{"formula": "14H-lead diiodide", "case": "2D sheet, 3L", "observed": "PbI2 (R-3m): band gap = 2.8 eV (film, 2 layers, scanning tunnelling spectroscopy)", "xc": "HISS", "computed E_g^dir [eV]": 3.306}
{"formula": "Th2N2S(11-20) slab", "sg": "#164", "case": "12.0-Å-thick slab", "xc": "PBEsol", "surface energy [J/m^2]": 1.33}
{"formula": "Rb2CuBr3", "sg": "#62", "case": "neutral Cu_i defect, 48 atoms per supercell", "xc": "LDA", "remark": "doubtful: the moment doesn't fit the electron count, so bands are partly filled on this k-mesh", "computed largest eigenvalue gap in the neighborhood of the Fermi level [eV]": 1.454, "computed occupied-unoccupied gap [eV]": 0.000}
{"formula": "Sr2Pd6Ge3", "sg": "#157", "xc": "r2SCAN", "average DOS within approximately ±0.4 eV of the Fermi level [states/eV per atom]": 0.470}
{"formula": "Ni3Co2Pt", "sg": "#6", "xc": "r2SCAN+rVV10", "remark": "doubtful: it includes the strain energy of another functional's geometry", "formation energy from the elements [eV per atom]": -0.02}
{"formula": "Hf2WTiO8", "sg": "Pm", "case": "Nb substituting for Hf (site 1 of 2), 1 in 4", "xc": "PBEsol", "remark": "doubtful: the result may have an error that comes from the set-up or the analysis", "largest single-site spin moment (m_max) [μB]": 0.320}
{"formula": "ZrIrSn", "sg": "#190", "case": "Al_Sn defect, 1 in every 12 substituted", "xc": "PBEsol", "substitution energy [eV]": -0.38}
{"formula": "BaPd2Al9", "sg": "P6/mmm", "case": "neutral Al vacancy (2-fold site), 24-atom cell", "xc": "HSE06", "average DOS within approximately ±0.4 eV of the Fermi level [states/eV per atom]": 0.194}
{"formula": "Sc2Co3Ga", "sg": "#166", "case": "neutral Vac_Ga defect, 24 atoms per supercell", "xc": "r2SCAN", "average displacement of first-nearest-neighbor atoms away from the defect site [angstrom]": -0.090, "displacement d_max of the most displaced host atom [angstrom]": 0.090}
{"formula": "PdAg2GaF6", "sg": "P-1", "case": "(110) surface, 12.9 Å film", "xc": "r2SCAN", "remark": "doubtful: the cells may differ in a second way, such as a distortion that only some of them made, so their differences needn't come from the stated change", "average DOS within approximately ±0.2 eV of the Fermi level [states/eV per atom]": 0.342}
{"formula": "Cs2In2As2O(010) slab", "sg": "#12", "case": "8.7-Å-thick slab", "xc": "r2SCAN", "computed band gap [eV]": 1.12}
{"formula": "Na2Cu2CrTe4", "sg": "C2/m", "case": "(010) surface, 5.9 Å film", "xc": "PBEsol+DMFT", "maximum dynamically screened moment of a d shell in the paramagnetic state [μB]": 4.145, "largest instantaneous d-shell magnetic moment [μB]": 4.259}